{"compound": "C22H8S6", "space_group": "P-1, #2", "method": "EV93", "hole mass (harmonic mean over directions) [m_e]": 5.314}
{"compound": "ZrTeFI", "space_group": "R3m, #160", "system": "R3m order with 55% unlike pairs", "method": "PET-MAD-S 1.6+D3(BJ) (machine-learned potential)", "energy of formation [eV/atom]": -1.96}
{"compound": "AgCd2GaS4", "space_group": "Pm, #6", "method": "HSE06", "mean electron mass [m_e]": 0.17}
{"compound": "Ag3GeF7", "space_group": "R3m, #160", "method": "TASK", "remark": "doubtful", "hole mass (harmonic mean over directions) [m_e]": 4.166}
{"compound": "C4H6N4O3Se2", "space_group": "P-1, #2", "system": "at 3 GPa", "method": "HSE06+D3", "longest distance from O to its first shell of neighbours [Å]": 1.610, "change in volume [%]": -12.97}
{"compound": "pyrite-type PdSe2", "system": "-1% uniaxial strain along [010]", "method": "TM", "energy relative to the unstrained cell [meV/atom]": 0.216, "uniaxial stress, positive in tension [GPa]": -0.520}
{"compound": "RbPrSe2", "space_group": "R-3m, #166", "system": "at 0.5 GPa", "method": "HSE06", "net moment [μB/atom]": 0.50}
{"compound": "cubic CaF2", "system": "+1% uniaxial strain along [111], other dimensions held", "method": "TASK", "hole mass (harmonic mean over directions) [m_e]": 2.157}
{"compound": "SrCu2O2", "space_group": "I4_1/amd, #141", "system": "+0.5% biaxial strain in the (110) plane", "method": "HSE06", "calculated smallest direct gap [eV]": 3.231, "expt.": "unstrained SrCu2O2 (I41/amd): band gap 3.3 eV (298 K)"}
{"compound": "Ti", "space_group": "P6/mmm", "method": "PET-OMat-S (machine-learned potential)", "volume [Å³/atom]": 17.1, "expt.": "Ti (P63/mmc): volume 17.66 Å³/atom (diffraction)"}
{"compound": "MnFe2PtPd2", "space_group": "C2/m", "method": "LDA", "remark": "doubtful: it includes the strain energy of another functional's geometry", "energy of formation [eV/atom]": 0.02}
{"compound": "CoNi3Pd2", "space_group": "P3m1, #156", "method": "PBEsol", "density of states within about 0.2 eV of the Fermi level [states/eV per atom]": 1.399, "spin polarisation near the Fermi level [%]": -64.97, "largest spin moment on one atom [μB]": 1.745}
{"compound": "MoRuCoAl", "space_group": "Pmmm, #47", "system": "on the lattice of TaRuCoAl", "method": "PBEsol+SOC", "density of states within about 0.2 eV of the Fermi level [states/eV per atom]": 0.607, "largest spin moment on one atom [μB]": 1.234, "largest orbital moment on one atom, in size [μB]": 0.044}
{"compound": "W4Te7S", "space_group": "Pm, #6", "system": "+1.5% biaxial strain in the (001) plane", "method": "r²SCAN+D3(BJ)", "density of states within about 0.4 eV of the Fermi level [states/eV per atom]": 0.255, "energy relative to the unstrained cell [meV/atom]": 6.210, "mean in-plane stress, positive in tension [GPa]": 2.530}
{"compound": "ferroelectric LiTaO3", "system": "+1% uniaxial strain along [1-100]", "method": "TASK", "remark": "doubtful", "hole mass (harmonic mean over directions) [m_e]": 2.571}
{"compound": "Nb7Ni", "space_group": "R-3m, #166", "system": "-0.5% uniaxial strain along [11-20]", "method": "r2SCAN", "density of states within about 0.4 eV of the Fermi level [states/eV per atom]": 0.946, "energy relative to the unstrained cell [meV/atom]": 0.163, "uniaxial stress, positive in tension [GPa]": -0.623}
{"compound": "AcLaTl2Te3Se", "space_group": "Cm, #8", "system": "Cm order with 50% unlike pairs", "method": "B3LYP", "remark": "doubtful: it includes the strain energy of another functional's geometry", "energy relative to the Pm order [meV/atom]": 3.136}
{"compound": "L12 Fe3Pt", "space_group": "Pm-3m, #221", "system": "+4.5% uniaxial strain along [110]", "method": "PBEsol", "remark": "doubtful: the cells may differ in a second way, such as a distortion that only some of them made, so their differences needn't come from the stated change", "density of states within about 0.2 eV of the Fermi level [states/eV per atom]": 0.993}
{"compound": "Ca3SO6", "space_group": "R-3, #148", "method": "PBEsol", "remark": "doubtful", "hole mass (harmonic mean over directions) [m_e]": 2.322}
{"compound": "CdHgZn2Te4", "space_group": "Pm", "system": "+2.4% biaxial strain in the (001) plane", "method": "PET-OMat-S (machine-learned potential)", "volume [Å³/atom]": 33.9}
{"compound": "B-V2O5", "space_group": "C2/c, #15", "method": "r2SCAN", "remark": "doubtful", "mean electron mass [m_e]": 1.30}
{"compound": "Rb3NiH6", "space_group": "Fm-3m, #225", "method": "r2SCAN", "energy of formation [eV/atom]": -0.17}
{"compound": "CaCoGe", "space_group": "P4/nmm, #129", "method": "LAK", "remark": "doubtful: it includes the strain energy of another functional's geometry", "energy of formation [eV/atom]": -0.25}
{"compound": "WCu2Al", "space_group": "P4/mmm, #123", "method": "AM05", "volume [Å³/atom]": 12.9}
{"compound": "SrCu2Se2", "space_group": "C2/c, #15", "method": "r2SCAN", "calculated smallest direct gap [eV]": 1.198}
{"compound": "SnSiGe2", "space_group": "Pmc2_1, #26", "method": "PBEsol", "energy of formation [eV/atom]": 0.06}
{"compound": "La6FeCoC8", "space_group": "P-1, #2", "method": "r2SCAN", "energy of formation [eV/atom]": -0.33}
{"compound": "Nb3Mo13", "space_group": "Amm2, #38", "system": "-2.4% biaxial strain in the (001) plane", "method": "r2SCAN", "lattice constant a [Å]": 8.749, "lattice constant b [Å]": 6.205, "lattice constant c [Å]": 9.208, "density [g/cm³]": 10.14, "mean distance to the nearest neighbour [Å]": 2.672, "shortest distance from Nb to its first shell of neighbours [Å]": 2.685}
{"compound": "ScYAl2O6", "space_group": "P-3m1, #164", "method": "PBEsol", "calculated smallest direct gap [eV]": 4.176}
{"compound": "AlB2-type CrB2", "method": "PBEsol", "bulk modulus [GPa]": 261, "expt.": "bulk modulus 230 GPa (powder, high-pressure X-ray diffraction)"}
{"compound": "CsRbZnH4", "space_group": "Cmcm, #63", "method": "PBEsol", "lowest optical phonon at the zone centre (negative if imaginary) [cm⁻¹]": -272.8}
{"compound": "Ir5Ni", "space_group": "Cmmm, #65", "method": "HSEsol", "calculated band gap [eV]": 0.00}